Compound	Symmetry	System	Functional	Remark	Mean atomic volume [A^3/atom]	measured
Mg3HgZnS5	R3m	-	DFT-PBEsol	-	22.4	-
rock-salt SnSe	Fm-3m	at 2 GPa	DFT-r2SCAN	-	26.3	SnSe (Fm-3m) at ambient pressure: volume = 27.27 Å³/atom (diffraction)
Cu2CdSiS2Te2	C2	-	MS-PBEl	-	23.3	-
Cd3Hg2Zn3S8	P3m1	-	PET-MAD-S 1.6+D3(BJ) (machine-learned potential)	-	22.9	-
wurtzite InAs	P63mc	+3% uniaxial strain along [0001]	DFT-HSE06	doubtful: the result may have an error that comes from the set-up or the analysis	28.8	unstrained InAs (F-43m): volume = 27.79 Å³/atom (diffraction)
AlPbSb	P-3m1	-	DFT-r2SCAN	-	33.9	-
TaCr7	I4/mmm	at p = 6 GPa	MACE-MPA-0 (machine-learned potential)	-	12.4	-
carborundum	P-4m2	-	optB88-vdW	-	11.1	SiC (27-layer polytype, R3m): volume = 10.34 Å³/atom (diffraction)
KNa2VO4	I-42m	-	PET-MAD-S 1.6 (machine-learned potential)	-	14.9	-
ordered LaP0.5As0.5	P4/mmm	-	PET-OMat-S (machine-learned potential)	-	28.7	-
ScIn6GaN8	P3m1	-	SevenNet-0+D3(BJ) (machine-learned potential)	-	15.0	-
ScInO3	P2/m	-	DFT-PBEsol	-	19.8	-
Ti3VO8	C222	ε_biax = -1.5% in the (100) plane	DFT-PBEsol	-	11.0	-
SC16 gallium(III) arsenide	-	ε_biax = +0.8% in the (001) plane	DFT-HSE06	-	21.4	unstrained GaAs (F-43m): volume = 22.59 Å³/atom (diffraction)
MgTi2C	R-3m	-	DFT-r2SCAN	-	15.4	-
AlSnO3	P-31m	-	DFT-PBEsol	-	13.9	-
MnFePdNi	Pmmm	at p = 3 GPa	TPSS	-	12.3	-
ThCr2Si2-type BaRh2As2	I4/mmm	+1% uniaxial strain along [001]	DFT-PBEsol	-	20.8	-
CFN	I4mm	at p = 4 GPa	rVV10	-	12.8	-
WAs	Pnma	-	DFT-r2SCAN	-	16.3	-
Mg4HgS2Te3	Cm	-	DFT-HSE06	-	29.3	-
CsCd4Bi3	P4/mmm	-	DFT-PBEsol	-	32.5	-
ordered Sn0.5Ge0.5Se	P-1	-	PET-OMAD-S (machine-learned potential)	-	23.8	-
Sc2In3AlN6	P3m1	-	DFT-PBEsol	-	11.4	-